Calculated properties

## CaAl2Si2-type BaMg2As2 (space group P-3m1)
N12 results
calculated smallest direct gap: 1.316 eV

## nickel monoboride (space group I41/amd, No. 141)
optB88-vdW results
density of states within about 0.2 eV of the Fermi level: 0.608 states/eV per atom

## Cu3AuInSn (space group P3m1, No. 156)
DFT (PBEsol) results
density of states within about 0.2 eV of the Fermi level: 0.333 states/eV per atom
Drude plasma energy (mean over directions): 6.888 eV
Drude plasma energy (in the basal plane): 7.141 eV
Drude plasma energy (along c): 6.352 eV
resistivity times mean free path, ρλ (mean over directions): 10.27 10⁻¹⁶ Ω m²
resistivity times mean free path, ρλ (in the basal plane): 9.559 10⁻¹⁶ Ω m²

## Ti4ZnInN2 (space group P-6m2, No. 187), -1% axial strain in the [1-100] direction
r2SCAN meta-GGA results
density of states within about 0.2 eV of the Fermi level: 0.461 states/eV per atom
energy relative to the unstrained cell: 1.010 meV/atom
uniaxial stress, positive in tension: -2.579 GPa

## V2CGe MAX phase, under +3.38% shear between [1-100] and [11-20]
DFT (PBEsol) results
resistivity at 300 K: 22 μΩ cm
expt.: unstrained V2CGe (P63/mmc): resistivity 21 μΩ cm (295 K)

## PbMgCd2Zn2Se6 (space group Cm)
r2SCAN meta-GGA results
static permittivity: 11

## CaIn2PbI3Br3 (space group P1, No. 1)
DFT-LDA results
remark: doubtful: it includes the strain energy of another functional's geometry
energy of formation: -1.2 eV per atom

## Li2In2Se3Te (space group C2, No. 5)
PET-MAD-S 1.6 (machine-learned potential) results
volume: 28 Å³ per atom

## AlLaSn (space group P63/mmc, No. 194)
optB88-vdW results
remark: doubtful: it includes the strain energy of another functional's geometry
energy of formation: -0.6 eV per atom

## Ti6GaSn2 (space group P-62m, No. 189)
r2SCAN meta-GGA results
volume: 18 Å³ per atom

## BaB2HfO6 (space group R-3, No. 148), +2% strain along [11-20], no Poisson relaxation
MACE-MPA-0+D3(BJ) (machine-learned potential) results
lowest optical phonon at the zone centre (negative if imaginary): 68.07 cm⁻¹

## LaIn2Al (space group P4/mmm, No. 123)
r2SCAN meta-GGA results
resistivity times mean free path, ρλ (along c): 13.70 10⁻¹⁶ Ω m²